DFT results

BiSbTe3 (Pmc2_1) by HSE06@PBE => computed smallest direct gap 0.970 eV
InGa3Se3S (P3m1), 6 GPa by r²SCAN+D3(BJ) => computed smallest direct gap 1.209 eV
PbSrHf2O6 (P4mm) by LDA => computed smallest direct gap 3.282 eV
HfZrO4 (hafnium zirconate) (P-4m2), uniaxial strain ∥ [001]: -3%, transverse dimensions constant by GW (G₀W₀@LDA) => computed smallest direct gap 5.908 eV
Li2TaNbO6 (C2) by r²SCAN+rVV10 => computed smallest direct gap 4.089 eV
NaBiCl4 (sodium tetrachlorobismuthate), atomically thin sheet by GLLB-SC => computed smallest direct gap 5.193 eV
In2GaAlP4 (R3m), 3 GPa by r2SCAN => computed smallest direct gap 1.379 eV
SnSiGe2 (P-4m2), ε_biax = +2% in the (001) plane, all other strains zero by PBE0 (remark: doubtful: the run may have ended in a false, metastable or unconverged electronic or spin state) => computed smallest direct gap 0.376 eV
CdZnSSe (P3m1), +3.38% shear strain between [0001] and [11-20] by PBE+D3(BJ) => computed smallest direct gap 0.713 eV; vs observed: Cd0.5Zn0.5S0.5Se0.5 (wurtzite, P63mc): band gap = 2.45 eV (film, 300 K, optical transmission)
Ga3P2As (P-4m2), +1.5% uniaxial strain along [100] by PBE0@PBE => computed smallest direct gap 2.594 eV
MgCdSSe (R3m) by revPBE => computed smallest direct gap 1.296 eV
Cs2Ge2Cl3I3 (P-4m2), using the Cs2Sn2Cl3I3 cell parameters by r2SCAN => computed smallest direct gap 1.147 eV
TiO2 (titanium(IV) oxide) (Fd-3m), biaxially strained by +0.75% in the (001) plane by HSE06 => computed smallest direct gap 4.994 eV; vs observed: unstrained TiO2 (anatase, I41/amd): smallest direct gap = 3.5 eV
CsHgAs3O6 (R3) by r2SCAN => computed smallest direct gap 2.318 eV
GaAlO3 (Cm), biaxially strained by -1% in the (010) plane by HSE06@PBE => computed smallest direct gap 4.972 eV; vs observed: GaAlO3 (alloy, R-3c): band gap = 6.45 eV (film, XPS energy-loss onset)
GeSSe (Cc) by PBE => computed smallest direct gap 2.030 eV